Calculated properties

1. ordered Al0.75In0.25N [P-43m, #215]: PBEsol mass density 4.512 g/cm³, average nearest-neighbor distance 1.939 Å, length of lattice vector a 4.525 Å, mean separation ⟨d⟩ between aluminum and its 4 closest neighbors 1.914 Å, mean separation ⟨d⟩ between indium and its 4 closest neighbors 2.110 Å
2. hexagonal gallium(II) telluride [P63/mmc, #194], 2D sheet, 3-layer-thick film: rSCAN EA 4.20 eV
3. InBP2 [R3m, #160]: PBEsol average volume per atom 17.9 Å³ per atom
4. Ni6InAs [P4/mmm]: LDA density of states within about 0.4 eV of the Fermi energy 0.780 states/eV per atom
5. Hf4NiP [P4/mcc, #124]: PBEsol enthalpy of formation -0.70 eV atom⁻¹
6. hexagonal close-packed strontium(10-10), 3.6 Å slab: PET-OMat-S (machine-learned potential) γ_surf 0.36 J m⁻²
7. RbCuTe [P4/nmm, #129], substitutional zinc on the copper site, doped with 25% zinc and biaxially strained by +1% in the (001) plane: HSEsol (remark: doubtful) net spin magnetisation per cell 0.250 Bohr magnetons, largest on-site spin moment 0.071 Bohr magnetons
8. ordered AgAl0.5Ga0.5Te2 [I-4, #82]: MS2 (remark: doubtful: it includes the strain energy of another functional's geometry) enthalpy of formation -0.29 eV atom⁻¹
9. GeSb2S2Te2 [R3m], sheet, 2 layers: rev-vdW-DF2 (remark: doubtful) workfunction 5.28 eV
10. copper indium disulfide [P63/mmc, #194], substitutional zinc on the copper site, substitution level 1/8: PBE calculated maximum gap around the Fermi energy 0.561 eV, calculated energy gap between occupied and unoccupied states 0.000 eV; vs measured: undoped CuInS2 (chalcopyrite, I-42d): band gap 1.55 eV (direct)
11. Pb5S4Se [Immm], (010) surface, 8.9 Å film: LDA (remark: doubtful: it includes the strain energy of another functional's geometry) γ_surf 0.37 J m⁻²
12. In3As2Sb(11-20) [P3m1, #156], 6.6 Å slab: PBEsol γ_surf 0.50 J m⁻²
13. WHfSe4 [Cm, #8]: optB88-vdW (remark: without LO-TO splitting) highest optical phonon frequency at Γ 246 cm⁻¹
14. TaW, (100) surface slab, thickness of about 11 Å, with substitution of the outermost Ta by Ti: LDA workfunction 4.04 eV
15. tantalum metal, (111) surface slab, thickness of about 10 Å, with substitution of the outermost Ta by Nb: PBEsol workfunction 3.80 eV
16. ilmenite-type LN: r2SCAN average volume per atom 11.1 Å³ per atom; vs measured: volume 11.26 Å³/atom (diffraction)
17. LuAu2In [Fm-3m, #225], neutral lutetium-on-gold antisite, 32 atoms per supercell: PBE mean outward relaxation of the nearest neighbours around the defect 0.169 Å, largest host-atom relaxation distance 0.248 Å
18. indium(III) nitride(10-10), 9.3 Å slab: PBE average nearest-neighbor distance 2.113 Å, vertical distance between the film's topmost and bottommost nuclei 7.237 Å, min. internuclear distance 2.056 Å
19. ordered Zn0.5Hg0.5Se0.5Te0.5(11-20) [R3m, #160], 6.4 Å slab: PBEsol+D3 EA 4.08 eV
20. LuAl3 [P63/mmc, #194]: r2SCAN+SOC enthalpy of formation -0.43 eV atom⁻¹
21. FePtNi6 [Fm-3m, #225], substitutional copper on the iron site, substitution level 1/4: PBEsol length of lattice vector a 7.101 Å, doped-site bond distance d_avg, averaged over the 12 nearest neighbours 2.530 Å, relative change in volume per atom -0.107 %
22. SrLuCuS3 [Cmcm, #63], neutral lutetium monovacancy, 36-atom supercell, elemental reference states: PET-OMat-S+D3(BJ) (machine-learned potential) defect formation enthalpy ΔHf 7.71 eV
23. YSc4N5(100) [C2/m, #12], 4.7 Å slab: PBE average nearest-neighbor distance 2.031 Å, vertical distance between the film's topmost and bottommost nuclei 3.264 Å, min. internuclear distance 1.988 Å
24. LiMgAs(100) [P4/nmm, #129], 11.8 Å slab: PBE (remark: doubtful: it includes the strain energy of another functional's geometry) γ_surf 0.77 J m⁻²